A 2D slab of 1T-TiSe2 (space group P-3m1, no. 164) (3-layer-thick film) was studied in LDA, where its work function Φ equals 5.64 eV. Within PBEsol, the (001) surface of monoclinic Ag2CO3 (thickness t = 4.9 Å) is found to have an ionization energy of 5.79 eV. Neutral H in an interstitial position in CaO (space group I4/mmm, no. 139) (biaxially strained by +3% in the (001) plane, supercell of 32 atoms, oxygen-rich) was studied in vdW-DF-C09 (remark: doubtful: it includes the strain energy of another functional's geometry), where its E_f equals 2.58 eV. Within PBE, fcc Pt is found to have an electronic density of states near the Fermi level (within about 0.2 eV) of 1.791 states/eV per atom and an average band velocity magnitude at EF of 4.328 10⁵ m/s. A 2D slab of 1T-HfS2 (space group P-3m1, no. 164) (3-layer-thick film) was studied in vdW-DF2, where its energy of cleavage equals 0.29 J/m2. ScInGaAlS6 (space group Cm, no. 8) was studied in LDA, where its calculated electronic band gap equals 1.30 eV. Within PBE, In3AlN4 (space group Pmmm, no. 47) is found to have a G_Hill of 107.4 GPa and a polycrystalline Young's modulus (Hill) of 267.7 GPa. The (101) surface of Zr2Si (space group I4/mcm, no. 140) (thickness t = 6.2 Å) was studied in PBEsol, where its mean nearest-neighbor separation equals 2.703 angstrom, its distance between the top and bottom atomic planes of the slab equals 4.588 angstrom and its shortest interatomic contact equals 2.636 angstrom. Within optB88-vdW, substitutional Y on the Hf site (next to 6 Se) in HfTaSe3Te (space group Pm, no. 6) (x_Y = 25%) (remark: doubtful) is found to have an electronic density of states near the Fermi level (within about 0.4 eV) of 0.368 states/eV per atom. YInScAlN4 (space group P2/m, no. 10) was studied in PBE, where its bulk modulus equals 183 GPa. Within PBEsol, the (010) surface of TaNbP2 (space group Pc, no. 7) (thickness t = 14.1 Å) is found to have a work function Φ of 4.07 eV. Within WC, the (010) surface of Li4SiGeO6 (space group Cm, no. 8) (thickness t = 4.7 Å) (remark: doubtful: it includes the strain energy of another functional's geometry) is found to have a specific surface energy of 0.72 J/m2. SnCuPF (space group P4/mmm, no. 123) was studied in PBE, where its electronic density of states near the Fermi level (within about 0.4 eV) equals 0.176 states/eV per atom. Pt substituting for Pd in LuPd3 (space group Pm-3m) (1 in 24) was studied in PBEsol (remark: doubtful), where its electronic density of states near the Fermi level (within about 0.4 eV) equals 0.500 states/eV per atom. The (111) surface of CaF2 (space group Fm-3m, no. 225) (thickness t = 15.9 Å) was studied in LDA, where its calculated minimum vertical band gap equals 6.782 eV. In experiments on bulk CaF2 (Fm-3m), the smallest direct gap is 12.1 eV (far-UV reflectance). Substitutional Na on the Ag site in delafossite LuAgO2 (1/7 substitution) was studied in PBEsol, where its lattice constant a equals 3.394 angstrom, its lattice parameter c equals 18.61 angstrom, its mean distance between the dopant and its 2 nearest neighbours equals 2.152 angstrom and its atomic volume change ΔΩ/Ω0 equals 0.397 %.